Formula  Space group  Case  Functional  Remark  Result  experiment
β-Sn  I41/amd  ε_biax = +1.5% in the (001) plane  PBE  -  calculated band gap 0.00 eV  unstrained Sn (I41/amd): band gap 0 eV (a metal, no gap)
Hf2Nb2MoC5  R-3m  -  r2SCAN+rVV10  -  volume 11.5 Å³/atom  -
ordered GeS0.25Se1.75  C2  -  PBE+D3(BJ)  doubtful: it relaxed to a cell whose proportions differ from the given one's by over 8%  energy of formation -0.25 eV/atom  -
CuCdS2  P-4m2  -  r2SCAN+D3(BJ)  -  calculated band gap 0.00 eV  -
YScAlN3  Imm2  at 12 GPa  BLYP  -  volume 11.4 Å³/atom  -
AgAl  R-3m  -  AM05  -  volume 16.1 Å³/atom  -
wurtzite ZnS  -  ε_biax = -0.8% in the (0001) plane  PET-OMat-S (machine-learned potential)  -  volume 20.0 Å³/atom  unstrained ZnS (P63mc): volume 19.81 Å³/atom (diffraction)
half-Heusler HfPtGe  -  -  PET-OMat-S (machine-learned potential)  -  shear modulus (Hill average) 57.34 GPa; Young's modulus (Hill average) 152.5 GPa; elastic constant C11 204.0 GPa; elastic constant C12 121.9 GPa; elastic constant C44 71.70 GPa; Poisson's ratio (Hill average) 0.330  -
NaV5Nb4O18  Cm  -  PBE+U  -  lattice constant a 5.110 Å; lattice constant b 23.23 Å; lattice constant c 5.393 Å; β of the conventional cell 90.50 °  -
W3VSe4Te4  P3m1  -  LDA  -  density of states within about 0.4 eV of the Fermi level 0.229 states/eV per atom; spin polarisation near the Fermi level -18.98 %; largest spin moment on one atom 0.702 μB  -
CaPbHf2O6  Amm2  -  r2SCAN  -  mean electron mass 0.77 m_e  -
LiSbTi2S6  R3  -  PBE0  -  calculated smallest direct gap 1.915 eV  -
diamond-cubic Ge  Fd-3m  -  LDA  without LO-TO splitting  top optical phonon 292 cm-1  highest zone-centre phonon 300.7 cm⁻¹ (diamond, single crystal, 298 K, Raman scattering)
MnFePtNi  Pmmm  -  PBEsol  not the ground state  lattice constant a 3.620 Å; lattice constant b 3.624 Å; lattice constant c 3.676 Å; density 12.55 g/cm³; mean distance to the nearest neighbour 2.561 Å  -
h-ScN  P63/mmc  -  PBE  -  calculated band gap 0.38 eV  ScN (Fm-3m): band gap 0.9 eV
CoPdGeSi  P4mm  -  LAK  -  density of states within about 0.2 eV of the Fermi level 0.530 states/eV per atom; mean Fermi velocity 3.554 10⁵ m/s  -
ordered Sn0.5Si1.5GeC  Pm  shear strain of +1.5% between the [001] and [010] directions  PBE  -  density of states within about 0.2 eV of the Fermi level 0.258 states/eV per atom; energy relative to the unstrained cell 0.424 meV/atom; shear stress 0.581 GPa  -
ZrTa2N3  P-3m1  -  WC  -  calculated band gap 0.00 eV  -
ordered Ga0.6Al0.4Sb0.4As0.6  R3m  -  MACE-MPA-0 (machine-learned potential)  -  energy of formation -0.25 eV/atom  -
Ti3V3C2N4  C2/m  ε_biax = -1.2% in the (001) plane  PBE  -  volume 9.2 Å³/atom  -
W2GeSi3  Amm2  +1.6% biaxial strain in the (001) plane  PBEsol  doubtful  density of states within about 0.2 eV of the Fermi level 0.109 states/eV per atom  -
Li4HfCO6  C2  at 16 GPa  r2SCAN  -  lattice constant b 5.371 Å; lattice constant c 5.334 Å; density 4.869 g/cm³; mean distance to the nearest neighbour 1.636 Å; mean distance from the Hf site to its 3 nearest neighbours 1.912 Å  -
BaZn2CTe  P3m1  -  PET-MAD-S 1.6 (machine-learned potential)  without LO-TO splitting  top optical phonon 546 cm-1  -
ordered CdTe0.75Se0.25  P-43m  ε_biax = +3% in the (111) plane  Stillinger-Weber (force field)  -  lowest optical phonon at the zone centre (negative if imaginary) 75.00 cm⁻¹  -